compound, space group, system, measured, method, remark, theoretical smallest valence-to-conduction band gap at the same k-point [eV]
AgBiO2, C2/m, "(010) surface, 5.3 Å film", -, HSE06, -, 2.193
Ge₂Si, P3m1, -, -, PBEsol, -, 0.673
wurtzite AlP, P63mc, "(11-20) surface, 11.7 Å film", bulk AlP (phase not stated): smallest direct gap 3.62 eV (77 K), rSCAN, -, 2.187
alumotantite (aluminum orthotantalate), -, "(010) face, slab thickness = 16.9 Å", -, PBE, -, 3.343
wurtzite GeC, P63mc, "(10-10) surface, 11.2 Å film, hydrogen-capped", -, HSE06@PBE, -, 3.512
Zn₄SSeTe₂, Cm, "(010) face, slab thickness = 10.4 Å", -, PBE, -, 1.747
Sn3SSe2, P-3m1, "(10-10) surface, 7.2 Å film", -, HSE06, -, 1.267
aluminium arsenide, -, "film, in (101̄0) orientation,, ca. 14 Å thick, outermost arsenic exchanged for antimony", -, HSE06, -, 1.471
MoO3-II, P21/m, "sheet, 1 layer", "MoO3 (orthorhombic alpha-MoO3, Pnma): smallest direct gap 3.2 eV (nanostructure, diffuse reflectance spectroscopy)", rev-vdW-DF2, -, 2.543
PbSnTe2, R-3m, -, -, PBE, -, 0.390
wurtzite gallium monoarsenide, P6₃mc, "(101̄0) face, slab thickness = 10.6 Å", "bulk GaAs (zincblende, F-43m): band gap 1.42 eV (300 K, spectroscopic ellipsometry)", PBE+D3, -, 0.845
ordered In₀.₄Al₀.₆P, Imm2, "(100) face, slab thickness = 8.0 Å", -, HSE06@PBE, -, 2.120
ordered Mg₀.₇₅Zn₀.₂₅O, P3m1, "(112̄0) face, slab thickness = 4.8 Å", -, PBE0@PBE, -, 4.820
Ga2PAs, Pmn21, "(100) surface, 7.9 Å film", "GaP0.5As0.5 (alloy, F-43m): smallest direct gap 2.04 eV (polycrystal, 1e+17 carriers per cm³, 300 K, electroreflectance)", HSE06@PBE, -, 1.789
Sc₂GaN₃, P3̄m1, "(101̄0) face, slab thickness = 5.5 Å", -, PW91, -, 2.167
arsenopyrite-type RuSbS, -, -, -, PBEsol, -, 1.094
zinc telluride, -, "(110) face, slab thickness = 4.4 Å", "bulk ZnTe (sphalerite, F-43m): band gap 2.25 eV (at Γ)", HSE06@PBE, -, 3.127
Sn2SSe, R-3m, "(11-20) surface, 4.1 Å film", -, HSE06, -, 2.033
rhombohedral tetraaluminium tricarbide, R3̄m, "(112̄0) face, slab thickness = 8.3 Å", -, HSEsol, -, 1.900
beta-tritin tetranitride, -, "(0001) face, slab thickness = 6.9 Å", "bulk Sn3N4 (Fd-3m): band gap 1.6 eV (powder, soft X-ray absorption and emission spectroscopy)", HSEsol, -, 0.917
dipotassium triselenide, Cmc2₁, "(110) face, slab thickness = 6.0 Å", -, HSE06@PBE, -, 2.297
ordered Hg₀.₈Zn₀.₂Te, R3m, "(112̄0) face, slab thickness = 6.8 Å", -, HSE06, -, 1.522
ordered NaCl₀.₅Br₀.₅, R3̄m, "(112̄0) face, slab thickness = 8.0 Å", -, PBE+D4, -, 4.044
InGaTe₅, I4̄, "(100) face, slab thickness = 4.0 Å", -, PBE, doubtful: the gap is so narrow that the bands may be crossed or inverted, 0.171